## MoRe3O12 (Im-3m, no. 229)
revPBE results
remark: doubtful: it includes the strain energy of another functional's geometry
ΔE_f: -1.56 eV per atom

## HgNBr (P2_1/c, no. 14), at 4 GPa
r²SCAN results
a-axis length: 6.019 angstrom
lattice parameter b: 7.963 angstrom
length of lattice vector c: 7.159 angstrom
density ρ: 6.759 g/cm^3
mean nearest-neighbor separation: 2.093 angstrom
average first-shell bond length around the Br site: 2.442 angstrom

## GaIn3P4 (P-4m2, no. 115), -0.8% biaxial strain in the (001) plane
r2SCAN+D3(BJ) results
theoretical smallest direct gap: 1.025 eV
measured: In0.75Ga0.25P (P63mc): band gap 1.6 eV (nanostructure, 10 K, photoluminescence assigned to band-to-band emission)

## dhcp aluminium (P6_3/mmc, no. 194)
GGA-PBEsol results
density ρ: 2.759 g/cm^3
mean nearest-neighbor separation: 2.824 angstrom
a-axis length: 2.824 angstrom
length of lattice vector c: 9.405 angstrom
⟨d⟩ from the Al site to its 12 NNs: 2.843 angstrom
measured: Al (Fm-3m): density 2.6989 g/cm³ (293 K, 99.996% purity)

## FeSr2H6 (Fm-3m, no. 225)
GGA-PBEsol results
volume per atom: 11.0 Å^3/atom

## Mn3Fe4AgO12 (C2/m)
PBE+U results
net spin moment: 0.11 μB/atom

## SnSeTe, sheet, +1.2% biaxial strain in its plane
GGA-PBEsol results
mean nearest-neighbor separation: 2.808 angstrom
thickness between the outermost atoms: 3.354 angstrom
shortest bond length from Sn to its first coordination sphere: 2.753 angstrom
longest Sn bond length in the first coordination shell: 2.916 angstrom

## Hf3ZrN2 (Amm2), at 15 GPa
AM05 results
electronic density of states near the Fermi level (within about 0.2 eV): 0.426 states/eV per atom

## AlInO3 (R-3c, no. 167)
PBE+D3(BJ) results
remark: doubtful: it includes the strain energy of another functional's geometry
ΔE_f: -2.27 eV per atom

## GeBrI, sheet, +1% biaxial strain in its plane
r²SCAN results
elastic strain energy: 0.958 meV/atom
mean in-plane 2D stress (positive = tensile): 0.331 N/m

## rocksalt yttrium(III) nitride
GGA-PBEsol results
volume per atom: 14.3 Å^3/atom
measured: volume 14.65 Å³/atom (diffraction)

## Cu2CsBr3 (Cmcm, no. 63)
GGA-PBEsol results
volume per atom: 29.0 Å^3/atom
measured: volume 29.52 Å³/atom (diffraction)

## hexagonal gallium monosulfide
DFT-LDA results
G_VRH: 23.87 GPa
Young's modulus (Voigt–Reuss–Hill average): 59.12 GPa
energy relative to the R-3m phase: -5.76 meV/atom
Poisson's ratio ν_H in the Hill approximation: 0.238

## α-cristobalite SiO2 (P41212), -0.5% uniaxial strain along [001]
HSE06@PBE results
theoretical smallest direct gap: 7.327 eV
measured: unstrained SiO2 (P42/mnm): optical gap 8.75 eV (single crystal, 290 K, optical absorption threshold)

## Sc2MgC2 (P-6m2, no. 187), -0.5% biaxial strain in the (0001) plane
GGA-PBE results
a-axis length: 3.628 angstrom
length of lattice vector c: 6.846 angstrom
density ρ: 2.942 g/cm^3
mean nearest-neighbor separation: 2.195 angstrom
shortest bond length from Sc to its first coordination sphere: 2.174 angstrom
longest Sc bond length in the first coordination shell: 2.498 angstrom

## 3R-WS2 (R3m), -3% biaxial strain in the (0001) plane
GFN1-xTB (tight binding) results
elastic strain energy: 24.45 meV/atom
avg. in-plane stress (+ = tension): -8.109 GPa

## Bi2Sn6AuPd (P2, no. 3)
GGA-PBEsol results
ΔE_f: -0.17 eV per atom

## Li2NaF3 (P2/m, no. 10), +1% biaxial strain in the (010) plane, other dimensions held
GGA-PBEsol results
remark: doubtful
hole effective mass (harmonic mean over directions): 2.598 m_0

## cubic lanthanum aluminum oxide, -3% uniaxial strain along [110]
GW (G0W0@PBE) results
theoretical smallest direct gap: 4.612 eV
measured: unstrained LaAlO3 (perovskite, R-3c): band gap 5.6 eV

## Sn8AuPd (C222, no. 21)
GGA-PBE results
ΔE_f: -0.09 eV per atom

## Zr2CN (R-3m, no. 166)
GGA-PBE results
remark: doubtful
volume per atom: 12.5 Å^3/atom

## MgHgSeTe (R3m, no. 160)
GGA-PBEsol results
electronic density of states near the Fermi level (within about 0.2 eV): 0.315 states/eV per atom
mean Fermi velocity ⟨v_F⟩: 4.455 10⁵ m/s

## WTaS2Se2 (P3m1, no. 156), +1.5% biaxial strain in the (0001) plane
PBE+D3(BJ) results
volume per atom: 19.8 Å^3/atom

## Zr2SrBaO6 (P4/mmm, no. 123), +1% biaxial strain in the (001) plane
HSE06@PBE results
theoretical bandgap: 5.03 eV